Calculated properties

We ran r²SCAN+rVV10 on triclinic NbVPt14 (#2) (remark: doubtful: it includes the strain energy of another functional's geometry) and found that its heat of formation is -0.35 eV atom⁻¹. We ran PET-OMAD-S (machine-learned potential) on orthorhombic HfZrTa2NbC5 (#44) ((001) biaxial strain, ε = -1.5%) and found that its volume per atom is 11.3 Å^3/atom. When orthorhombic ordered In0.25Al0.75P (#38) is calculated with HSE, the calculated minimum direct band gap is 2.217 eV. When trigonal Al3B3N4As2 (#156) is calculated with PET-OMat-S (machine-learned potential) (remark: doubtful: it includes the strain energy of another functional's geometry), the heat of formation is -0.45 eV atom⁻¹. When orthorhombic ordered MgAs0.5Sb1.5 (#36) is calculated with SevenNet-l3i5 (machine-learned potential), the lowest zone-center optical phonon frequency (negative if imaginary) is 27.85 cm⁻¹. When lanthanum zirconate pyrochlore is calculated with GGA-PBEsol, the average electron effective mass is 0.98 m0. When Ba3ScRu2O9 (P-3m1) is calculated with r²SCAN, the calculated band gap is 0.00 eV. Measurements on SiO2 (P3221) find a volume of 12.55 Å³/atom (diffraction). We ran CHGNet 0.3.0 (machine-learned potential) on tetragonal silicon dioxide (#141) and found that its volume per atom is 8.7 Å^3/atom. We ran WC on hexagonal HfTiP (#189) (+1% [11-20] uniaxial strain, lateral dimensions fixed) and found that its near-Fermi-level density of states (DOS, window half-width ≈ 0.2 eV) is 0.928 states/eV per atom. When Mn2NiMg3 (P4/mmm) (on the lattice of Mn2NiAl3) is calculated with WC, the net magnetic moment μ is 0.88 μB per atom. When tetragonal NbMoPt6 (#123) is calculated with LDA (VWN), the net magnetic moment μ is 0.16 μB per atom. We ran r²SCAN+SOC on rhombohedral SbGa4NAs4 (#160) (remark: doubtful: the gap is so narrow that the bands may be crossed or inverted) and found that its calculated minimum direct band gap is 0.984 eV. When orthorhombic ordered Hg0.75Zn0.25Se (#38) is calculated with PBEsol+U, the volume per atom is 27.2 Å^3/atom. We ran r²SCAN+rVV10 on monoclinic Ir2As3N (#4) (at the lattice parameters of Ir2P3N) and found that its calculated minimum direct band gap is 0.739 eV. We ran HSE on cubic ordered W0.0625Mo0.9375 (#221) and found that its near-Fermi-level density of states (DOS, window half-width ≈ 0.4 eV) is 0.478 states/eV per atom. When tetragonal Li3BiS4 (#139) is calculated with PET-MAD-S 1.6 (machine-learned potential), the volume per atom is 18.9 Å^3/atom. When monoclinic methylammonium hexafluorosilicate (#15) is calculated with r²SCAN+D3(BJ) (remark: without LO-TO splitting), the maximum zone-center phonon frequency (no LO-TO splitting) is 3427 cm⁻¹. When trigonal chromium sulfide chloride (#156) (under 4 GPa) is calculated with rev-vdW-DF2+SOC, the maximum local spin moment is 2.882 μB and the largest orbital moment magnitude on any atom is 0.016 μB. We ran PET-MAD-S 1.6 (machine-learned potential) on orthorhombic Na2FeC5N6H4O3 (#58) (-3% (001) biaxial strain, out-of-plane dimension fixed) and found that its elastic strain energy is 3.716 meV per atom and its average in-plane normal stress (+ tensile, − compressive) is -1.600 GPa. We ran DFT-LDA on trigonal Sr2In6Ge (#164) and found that its volume per atom is 25.6 Å^3/atom. We ran r²SCAN on trigonal ordered Ba0.5Ca0.5HgAs (#164) and found that its volume per atom is 27.2 Å^3/atom. We ran MS2 on Mg2MnSe3 (Imm2) (at 2 GPa) (remark: doubtful) and found that its hole effective mass m_h* harmonically averaged over directions is 0.527 m0. In the lab, BiOBr (P4/nmm) shows a volume of 20.64 Å³/atom (diffraction). When tetragonal BiOBr (P4/nmm) is calculated with r²SCAN+D3(BJ), the volume per atom is 20.9 Å^3/atom. When tetragonal BaMgNi5P2 (#123) (under uniaxial strain of +1% in the [110] direction) is calculated with r²SCAN, the volume per atom is 15.5 Å^3/atom. We ran Hartree-Fock on Li2CuSbS4 (Pc) (+2% biaxial strain in the (001) plane) and found that its optical transition energy (median) is 14.14 eV. When tetragonal Sb4GaN4As (#119) (at the lattice parameters of In4GaN4As) is calculated with GGA-PBEsol, the reflectance R at λ = 589 nm is 47.87 %, the RI at 589 nm is 2.711, the k at 589 nm is 2.651, the RI at 193 nm is 1.739 and the k at 193 nm is 2.035. When monoclinic C3H5N3O4 (#9) (under 1.5 GPa) is calculated with PET-MAD-S 1.6+D3(BJ) (machine-learned potential), the lowest zone-center optical phonon frequency (negative if imaginary) is 67.77 cm⁻¹. When cubic platinum dibromide (#205) is calculated with DFT-LDA (remark: doubtful: the cell is unstable against strain in DFT), the shear modulus (VRH average) is 12.70 GPa, the Hill Young's modulus E_H is 36.61 GPa, the second-order elastic constant C11 is 113.7 GPa, the second-order elastic constant C12 is 98.12 GPa, the second-order elastic constant C44 is 17.65 GPa and the Poisson's ratio (Hill) is 0.441. When Sb2AuTe4 (P3m1) is calculated with rev-vdW-DF2, the volume per atom is 31.3 Å^3/atom. We ran vdW-DF on cubic silicon monoselenide (#216) and found that its heat of formation is 0.32 eV atom⁻¹. When tetragonal Nb2Ir2GaBi (#122) is calculated with r²SCAN+rVV10, the heat of formation is -0.46 eV atom⁻¹. We ran HSE on monoclinic PtFe5 (#12) (NM calculation) and found that its calculated band gap is 0.00 eV.